Within r²SCAN, TiN (+1% (001) biaxial strain) is found to have an atomic volume of 9.6 Å³ per atom. As measured, unstrained TiN (Fm-3m) has a volume of 9.51 Å³/atom (diffraction). Within SG4, AgAuCaGe₂ in I4̄m2, #119 is found to have an atomic volume of 19.8 Å³ per atom. Au2BrI in P-421m (-0.5% uniaxial strain along [110]) was studied in evGW0@r2SCAN, where its theoretical lowest direct bandgap equals 2.690 eV. Within PET-OMAD-S (machine-learned potential), Ba₂BN₂I in R3̄m, #166 is found to have a lowest zone-center optical phonon frequency (negative if imaginary) of 27.76 cm^-1. Be₄MgS₂Se₃ in R3m, #160 was studied in r²SCAN, where its CBM effective mass equals 0.39 m0. Within r2SCAN+D3(BJ)-ATM, Sr₄SbCl₅ in Immm, #71 is found to have a ΔH_f of -2.47 eV per atom. Within r2SCAN+rVV10, AlSCl in R3m, #160 is found to have a theoretical lowest direct bandgap of 4.464 eV. Within HSE, MgZnSnO4 in Imma is found to have a theoretical lowest direct bandgap of 3.941 eV. Within r2SCAN+D3(BJ), GeSn₂S₅Se in P3m1, #156 (remark: without LO-TO splitting) is found to have a highest Γ-point phonon frequency of 373 cm^-1. Mn₃V₆Ti₂Hf in Immm, #71 (-2.4% (001) biaxial strain) was studied in r²SCAN, where its d_max from Ti to its first coordination shell equals 3.054 Å and its (001) out-of-plane strain equals 1.954 %. VNbTa₄C₃ in P3m1, #156 was studied in r²SCAN, where its phonon-limited in-plane resistivity ρ_ab at room temperature equals 23.85 μΩ cm, its ρ_c (phonon-limited, 300 K) equals 22.96 μΩ cm, its electron-phonon coupling constant λ equals 0.226 and its mean free path l_e of conduction electrons at room temperature equals 12.99 nm. Within HSE03, Na₂Se in P3̄m1, #164 is found to have a lowest zone-center optical phonon frequency (negative if imaginary) of 106.2 cm^-1. Within BEEF-vdW, MnP-type NiSi (+4.5% biaxial strain in (001), no Poisson relaxation) is found to have a mean density of states in a window of roughly ±0.2 eV centred on E_F of 0.300 states/eV per atom, a total energy per atom referenced to zero strain of 52.00 meV atom⁻¹ and a mean in-plane stress σ_∥ (positive = tensile) of 13.65 GPa. Tl4AsBi3 in P-43m was studied in SevenNet-0 (machine-learned potential), where its speed of sound (longitudinal, polycrystalline) equals 2.441 km s⁻¹, its isotropic aggregate V_S equals 0.996 km s⁻¹ and its elastic Debye temperature θ_D equals 97.90 K. Within GGA-PBEsol, RuLaRa₂O₆ in Fm3̄m, #225 (remark: not the ground state) is found to have a ΔH_f of -2.40 eV per atom. ZnBaOS in P6₃mc, #186 was studied in r2SCAN+D3(BJ), where its static dielectric constant equals 11.4. In₂Cu₃Au in Amm2, #38 was studied in GGA-PBEsol, where its lowest zone-center optical phonon frequency (negative if imaginary) equals 49.80 cm^-1, its electron-phonon coupling constant λ equals 0.389 and its mean free path l_e of conduction electrons at room temperature equals 14.18 nm. Within HISS, Al₈LaSc₃ in P3m1, #156 is found to have a mean density of states in a window of roughly ±0.4 eV centred on E_F of 0.454 states/eV per atom. Ti₂Ba₃S₇ in I4/mmm, #139 (at p = 2 GPa) was studied in GGA-PBEsol, where its atomic volume equals 22.7 Å³ per atom. Within optB86b-vdW, AuBa₂ in P3̄m1, #164 is found to have a ΔH_f of -0.51 eV per atom. Zn₂Ag₃La in P6/mmm, #191 was studied in HSE, where its theoretical bandgap energy equals 0.00 eV. LiK₂Sb in F4̄3m, #216 was studied in GGA-PBEsol (remark: without LO-TO splitting), where its highest Γ-point phonon frequency equals 206 cm^-1. Y2Hf2RuIr3 in I4mm was studied in r²SCAN, where its atomic volume equals 18.6 Å³ per atom. AlCuCa in P6̄2m, #189 was studied in HISS, where its atomic volume equals 20.4 Å³ per atom.